Simulation summary

According to HSE06, a (001)-oriented surface of ZrCo₄P₂ (zirconium cobalt phosphide) (P4₂/mnm) (film 5.2 angstroms in thickness) has a net moment of 1.01 μB/atom. At the r2SCAN+D3(BJ) level, a La-for-Lu substitution in monoclinic fergusonite LuNbO₄ (1-in-4 replacement) shows a calculated widest gap near the Fermi level of 4.144 eV and a calculated gap between filled and empty levels of 4.144 eV. According to r2SCAN+D3(BJ), AgOF (C2/m) has an energy of formation of -0.62 eV/atom. According to PBEsol, a (100)-oriented surface of intermetallic CaAg₄Zn₂ (I4/mmm) (film 10.4 angstroms in thickness) has a calculated band gap of 0.00 eV. According to r2SCAN, the (100) surface of Ga3NAsSb (Imm2) (3.7 Å film) has a surface energy of 0.39 J/m2. Experimentally, Ba2BiTaO6 (R-3) has a band gap of 3.2 eV (film, 40 nm, optical absorption). At the B3LYP level, a H-for-O substitution (4-fold site) in monoclinic Ba₂BiTaO₆ (1-in-18 replacement) (remark: doubtful: the cell isn't fully relaxed) shows a calculated widest gap near the Fermi level of 1.973 eV, a calculated gap between filled and empty levels of 1.542 eV, a net spin moment of the cell of 1 μB and a largest spin moment on one atom of 0.204 μB. At the r2SCAN level, YAlO₃ (yttrium aluminum oxide) (Pmc2₁) shows a calculated band gap of 4.99 eV. At the MGGAC level, a (100)-oriented surface of WTiSiGe₃ (C2) (film 6.3 angstroms in thickness) shows a calculated band gap of 0.00 eV.